First-principles data

When trigonal SrGe₂ is calculated with DFT-PBEsol, the V/N is 24.8 Å³/atom. In experiments on it, the volume is 25.11 Å³/atom (diffraction).
When orthorhombic MgSiN₂ is calculated with BLYP, the V/N is 11.2 Å³/atom.
When In₄Ga₄As₄BiSb₃ [R3m, No. 160] is calculated with PET-OMat-S (machine-learned potential), the V/N is 30.2 Å³/atom.
When PbCdHgZn₃Se₆ [Cm, No. 8] is calculated with PET-MAD-S 1.6 (machine-learned potential), the V/N is 26.2 Å³/atom.
When WSn₂ [P6₂22, No. 180] is calculated with DFT-r2SCAN, the V/N is 19.4 Å³/atom.
When K5NaMnCl8 [Immm] is calculated with PET-OMat-S (machine-learned potential), the V/N is 31.5 Å³/atom.
When Na₃AgGe₂S₆ [P1, No. 1] is calculated with MACE-MPA-0 (machine-learned potential), the V/N is 25.0 Å³/atom.
When MgGeN₂ [P3m1, No. 156] is calculated with r²SCAN+D3(BJ), the V/N is 11.8 Å³/atom.